{"formula": "PbBaS₂", "sg": "R3̄m, #166", "case": "under uniaxial strain of -2% in the [112̄0] direction", "xc": "GGA-PBEsol", "theoretical lowest direct bandgap [eV]": 1.718}
{"formula": "Ga3NAs2", "sg": "I-4m2", "xc": "HSEsol", "theoretical lowest direct bandgap [eV]": 0.174}
{"formula": "MgSnO3", "sg": "Pnma", "xc": "HSE", "theoretical lowest direct bandgap [eV]": 3.927}
{"formula": "HfSSe", "case": "2D sheet, at the lattice parameters of PtSSe", "xc": "HSE", "theoretical lowest direct bandgap [eV]": 1.299}
{"formula": "SnC", "sg": "P6₃mc, #186", "case": "+1% isotropic strain within the (0001) plane", "xc": "DFT-LDA", "theoretical lowest direct bandgap [eV]": 1.035}
{"formula": "MgGeSn₄O₆", "sg": "P4mm, #99", "case": "at 3 GPa", "xc": "HSE06@PBE", "theoretical lowest direct bandgap [eV]": 1.660}
{"formula": "ZnS", "sg": "P6₃mc, #186", "case": "initialized in form 1 of P63mc", "xc": "GGA-PBE", "theoretical lowest direct bandgap [eV]": 2.022, "observed": "ZnS (F-43m): band gap = 3.7 eV (295 K, optical transmission)"}
{"formula": "AlBN2", "sg": "P-6m2", "xc": "HSE", "theoretical lowest direct bandgap [eV]": 3.669}
{"formula": "Zr3S2Se4", "sg": "P-3m1", "xc": "HSE", "theoretical lowest direct bandgap [eV]": 1.591}
{"formula": "ordered ScIn₀.₅Ga₀.₅O₃", "sg": "R3, #146", "case": "-2% isotropic strain within the (112̄0) plane", "xc": "HSE06+D3(BJ)-ATM", "theoretical lowest direct bandgap [eV]": 5.614}
{"formula": "InGaAl2N4", "sg": "P3m1", "case": "+1% uniaxial strain along [0001]", "xc": "GGA-PBE", "theoretical lowest direct bandgap [eV]": 1.071}
{"formula": "Al₃P₂As", "sg": "Imm2, #44", "case": "(001) in-plane biaxial strain of +2.4%, no out-of-plane cell relaxation", "xc": "GW (G0W0 from PBE)", "theoretical lowest direct bandgap [eV]": 2.384}
{"formula": "ordered Ga₀.₅Al₀.₅As₀.₅Sb₀.₅", "sg": "R3m, #160", "xc": "HSE06+D3(BJ)", "theoretical lowest direct bandgap [eV]": 1.140}
{"formula": "Ti₂BiKO₆", "sg": "P4/mmm, #123", "xc": "HSE03", "theoretical lowest direct bandgap [eV]": 3.282, "observed": "K0.5Bi0.5TiO3 (alloy, P4mm): optical gap = 3.01 eV (ceramic, direct-gap Tauc plot, UV-visible Tauc plot)"}
{"formula": "antifluorite K₂Te", "xc": "PBEsol0", "theoretical lowest direct bandgap [eV]": 3.832}
{"formula": "monoclinic InSe", "xc": "HSE06@PBE", "theoretical lowest direct bandgap [eV]": 1.593, "observed": "InSe (rhombohedral, R3m): smallest direct gap = 1.35 eV"}
{"formula": "ordered SnGe₀.₅Si₁.₅N₄", "sg": "Pm, #6", "case": "(001) in-plane biaxial strain of +2.25%, no out-of-plane cell relaxation", "xc": "revPBE+D3(BJ)", "theoretical lowest direct bandgap [eV]": 2.051}
{"formula": "monoclinic BiBaO₃", "sg": "C2/m, #12", "case": "+1% isotropic strain within the (100) plane", "xc": "r2SCAN+D4", "remark": "doubtful: the gap is so narrow that the bands may be crossed or inverted", "theoretical lowest direct bandgap [eV]": 1.070}
{"formula": "HgZnCd₂Mg₂Te₆", "sg": "C2, #5", "xc": "B3LYP", "theoretical lowest direct bandgap [eV]": 1.966}
{"formula": "Zr₃Si₃N₈", "sg": "P6̄, #174", "case": "+0.8% isotropic strain within the (0001) plane", "xc": "TPSS", "theoretical lowest direct bandgap [eV]": 2.187}
{"formula": "ZnGeN₂", "sg": "R3m, #160", "xc": "PBE0", "theoretical lowest direct bandgap [eV]": 1.026, "observed": "ZnGeN2 (Pna21): band gap = 3.2 eV"}
{"formula": "ordered GaAs₀.₇₅P₀.₂₅", "sg": "P4̄3m, #215", "xc": "HSE", "theoretical lowest direct bandgap [eV]": 1.431, "observed": "GaAs0.75P0.25 (alloy, F-43m): band gap = 1.72 eV (film, photoluminescence)"}
{"formula": "AlSc₂N₃", "sg": "Immm, #71", "xc": "DFT-LDA", "theoretical lowest direct bandgap [eV]": 1.432}
{"formula": "Al₂Ga₂B₃As₇", "sg": "I4̄m2, #119", "case": "at 10 GPa", "xc": "GGA-PBEsol", "theoretical lowest direct bandgap [eV]": 0.383}
{"formula": "HfAl₂PbO₆", "sg": "P4/mmm, #123", "xc": "LDA (VWN)", "theoretical lowest direct bandgap [eV]": 2.996}
{"formula": "AlGaO₃", "sg": "R3m, #160", "case": "-0.8% isotropic strain within the (112̄0) plane", "xc": "HSE06@PBE", "theoretical lowest direct bandgap [eV]": 4.736, "observed": "AlGaO3 (alloy, R-3c): band gap = 6.45 eV (film, XPS energy-loss onset)"}
{"formula": "BiCuF₄", "sg": "R3̄m, #166", "case": "at 5 GPa", "xc": "GGA-PBE", "theoretical lowest direct bandgap [eV]": 0.958}
{"formula": "ordered Ge₀.₆₂₅Si₀.₃₇₅", "sg": "P3m1, #156", "case": "uniaxial strain ∥ [112̄0]: +1%, transverse dimensions constant", "xc": "GGA-PBE", "theoretical lowest direct bandgap [eV]": 0.204}
{"formula": "ordered Si₀.₅Ge₂.₅N₄", "sg": "Cc, #9", "case": "-1.6% isotropic strain within the (001) plane", "xc": "GGA-PBE", "theoretical lowest direct bandgap [eV]": 3.238}
{"formula": "ordered Si₀.₅Ge₀.₅", "sg": "P3m1, #156", "xc": "GW (G0W0 from PBE)", "theoretical lowest direct bandgap [eV]": 1.119}
{"formula": "SnTiCd₂O₆", "sg": "R3, #146", "case": "+0.8% isotropic strain within the (0001) plane", "xc": "GGA-PBEsol", "theoretical lowest direct bandgap [eV]": 2.269}
{"formula": "CdHg₂Te₃", "sg": "C2, #5", "case": "+2.4% isotropic strain within the (001) plane", "xc": "HSE06@PBE", "theoretical lowest direct bandgap [eV]": 1.269}